Within r2SCAN meta-GGA, NpCuAsO (P4/nmm) is found to have a mean atomic volume of 15.7 Å³ per atom. Measurements on VO2 (P21/c) find a volume of 9.79 Å³/atom (diffraction). Within vdW-DF, VO2 (vanadium(IV) oxide) (Pbcn) is found to have a mean atomic volume of 10.2 Å³ per atom. As4CdGa4Se (R3m) (uniaxially strained by +3% along [11-20]) was studied in DFT (PBEsol), where its mean atomic volume equals 24.0 Å³ per atom. GeO10Sc4Si (I-4m2) (under +3% shear between [110] and [001]) was studied in rigid-ion Morse (force field), where its energy difference ΔE with respect to the unstrained lattice equals 3.456 meV per atom and its shear stress component equals 2.886 GPa. Within r2SCAN meta-GGA, Ta5Ti3 (P4/mmm) is found to have an electronic DOS in a window of about ±0.2 eV centered on the Fermi energy of 1.807 states/eV per atom. CuNNpO (P4/nmm) was studied in DFT-LDA, where its ΔEf equals -1.18 eV atom⁻¹. Al2In3N2Sb3 (R3m) was studied in rMS-RPBEl, where its ΔEf equals 0.19 eV atom⁻¹. Within MS0, GeO4Ti (I-4m2) is found to have a ΔEf of -2.52 eV atom⁻¹. Within PET-OMat-S (machine-learned potential), Li3NbS2Se2 (Cmm2) is found to have a K0 of 10 GPa. Within DFT (PBEsol), GaNiPt4 (Cmmm) (FM spin arrangement) is found to have a calculated band gap Eg of 0.00 eV. HfLi2Rb2Te4 (C2/m) was studied in r2SCAN meta-GGA, where its ΔEf equals -1.20 eV atom⁻¹. ZnAl2SnN4 (P1) was studied in r2SCAN meta-GGA, where its mean atomic volume equals 11.9 Å³ per atom. CoCu4PdZn6 (I4/mmm) was studied in HSE06 hybrid DFT, where its electronic DOS in a window of about ±0.4 eV centered on the Fermi energy equals 0.227 states/eV per atom. Within MACE-MPA-0 (machine-learned potential), Co2Ni3Si10 (Immm) is found to have a mean atomic volume of 13.2 Å³ per atom. Within PET-OMat-S (machine-learned potential), AgAl2LiTe4 (I-4) is found to have a Hill shear modulus of 14.68 GPa, a VRH Young's modulus of 38.49 GPa, an elastic modulus C11 of 47.24 GPa, an elastic modulus C12 of 27.02 GPa, an elastic modulus C13 of 28.32 GPa and an elastic modulus C33 of 44.29 GPa. Within r2SCAN meta-GGA, MgHg3S4 (R3m) (+2.4% biaxial strain in the (0001) plane, other dimensions held) is found to have a calculated Eg^dir of 0.269 eV. Within r²SCAN+rVV10, Au3Ga4Mg2Sr2Zn (Cm) is found to have a calculated band gap Eg of 0.00 eV. Measurements on FeF3 (pyrochlore, Fd-3m) find an ordered moment of 3.32 μB (for Fe, neutron diffraction). Within OFR2, cubic iron trifluoride (Pm-3m) (↑↑↓↓ spin order) is found to have a highest spin moment of any atom of 4.199 Bohr magnetons and a total energy with respect to the ferromagnetically initialised state of -63.49 meV per Fe atom. Within rMS-RPBEl, Al5Ni2Pt2Si3 (Fmm2) is found to have an electronic DOS in a window of about ±0.4 eV centered on the Fermi energy of 0.315 states/eV per atom. Fe4Ni3Pt2 (Imm2) was studied in r2SCAN meta-GGA, where its electronic DOS in a window of about ±0.2 eV centered on the Fermi energy equals 0.731 states/eV per atom, its electron spin polarization in an energy window around EF equals -62.55 % and its highest spin moment of any atom equals 3.199 Bohr magnetons. Within rev-vdW-DF2, LaTaO4 (Pbca) (-2.4% biaxial strain in the (001) plane) is found to have a conduction-band effective mass of 0.54 m₀. Within MS1, full-Heusler PbPd2Sc is found to have a mean atomic volume of 18.2 Å³ per atom. Within DFT (PBEsol), Br5Li2Mn (Cm) is found to have a ΔEf of -1.21 eV atom⁻¹. Within DFT-LDA, Al2Ir3Mn (P-3m1) (↑↑↓↓ spin order) (remark: doubtful) is found to have an energy relative to the solution from a ferromagnetic initial guess of 49.14 meV per Mn atom. AgAl6Ba (P4/mmm) was studied in PBEsol+D3, where its electronic DOS in a window of about ±0.2 eV centered on the Fermi energy equals 0.293 states/eV per atom. Within mBEEF, AsCaMgPSr (Cmc21) ((100) biaxial strain, ε = +3.6%) is found to have a calculated band gap Eg of 1.83 eV. F6MoPb (R-3) was studied in GAM, where its highest spin moment of any atom equals 1.765 Bohr magnetons. Ba3Se4Zn (R-3c) (+1.6% uniaxial deformation along [0001], cell otherwise fixed) was studied in r2SCAN meta-GGA, where its average nearest-neighbour interatomic distance equals 2.861 Å, its shortest center-to-vertex distance in the Ba coordination polyhedron equals 3.359 Å and its maximum distance from Ba to its first-shell neighbors equals 3.425 Å. Mg8Pt4Pd2ZnIn (P2/m) was studied in DFT (PBEsol), where its mean atomic volume equals 16.2 Å³ per atom. AlCo2Cu2Ir (Imm2) (at 3 gigapascals) was studied in PET-OMat-S (machine-learned potential), where its mean atomic volume equals 12.4 Å³ per atom. Within HSE06 hybrid DFT, BSb (boron antimonide) (P42/mnm) is found to have a conduction-band effective mass of 0.34 m₀. Bi2CoFeO8 (Cmmm) was studied in MACE-MPA-0 (machine-learned potential), where its mean atomic volume equals 12.4 Å³ per atom.